wolframite-type MnMoO4 in P2/c
functional: r2SCAN meta-GGA
volume: 11.2 Å³ per atom
experiment: MnMoO4 (C2/m): volume = 14.23 Å³/atom (diffraction)

N6ScZr4 in C2/m
functional: r2SCAN meta-GGA
volume: 12.8 Å³ per atom

GeScZn2 in P4/mmm
functional: r2SCAN meta-GGA
volume: 16.3 Å³ per atom

Bi2Sb2Te3Se3 in R3m
functional: r²SCAN+rVV10
volume: 31.0 Å³ per atom